Compound & Space group & System & Method & Remark & Result & measured \\
\hline
Co1 Cu3 In4 & P4/mmm & - & PBEsol & - & formation energy from the elements 0.1 eV atom⁻¹ & - \\
Pb4 S3 Se3 Sn2 & Cm & - & PBEsol & - & formation energy from the elements -0.5 eV atom⁻¹ & - \\
Nb2 O9 Pb4 & P6$_{3}$/m & - & SevenNet-l3i5 (machine-learned potential) & without LO-TO splitting & highest optical phonon frequency at Γ 746 1/cm & - \\
C$_{3}$H$_{12}$GaN & R3m & at 4 GPa & r²SCAN+D3(BJ) & doubtful & conduction-band effective mass 1.66 m_0 & - \\
tantalum phosphide & I4$_{1}$md & +0.8% uniaxial strain along [110] & LAK & - & volume 16 Å3/atom & - \\
Al1 La1 O1 Si1 & P6$_{3}$mc & at 2.5 GPa & HSE06 & - & conduction-band effective mass 0.28 m_0 & - \\
Al3 As2 Ga1 N2 & Cm & -1% biaxial strain in the (010) plane & r2SCAN & - & longest center-to-vertex distance in the N coordination polyhedron 2.036 Å; out-of-plane strain normal to (010) 0.648 % & - \\
magnesium polonide & F-43m & - & SCAN+rVV10 & - & directionally averaged hole effective mass (harmonic mean) 0.270 m_0 & - \\
Ba2 Bi1 O6 Sb1 & R-3 & +1% biaxial strain in the (0001) plane & r2SCAN & - & volume 16 Å3/atom & unstrained Ba2 Bi1 O6 Sb1 (R-3): volume 15.66 Å³/atom (diffraction) \\
MgLa2SiSe6 & R-3 & - & GAM & - & theoretical smallest direct gap 0.583 eV & - \\
Co1 Ge1 Mn1 & Pnma & +1.12% shear strain between [100] and [001] & PBEsol & - & DOS within ~0.4 eV of E$_{F}$ 0.618 states/eV per atom; DOS spin polarization near E$_{F}$ -31.72 %; maximum local spin moment 2.974 μB; E$_{strain}$ 0.331 meV/atom; τ$_{shear}$ 0.754 GPa & unstrained Co1 Ge1 Mn1 (Pnma): ordered moment 3.54 μB (for Mn, 1.2 K, neutron powder diffraction) \\
Ba6Tc2N6O & R-3 & - & PET-OMat-S (machine-learned potential) & without LO-TO splitting & highest optical phonon frequency at Γ 754 1/cm & - \\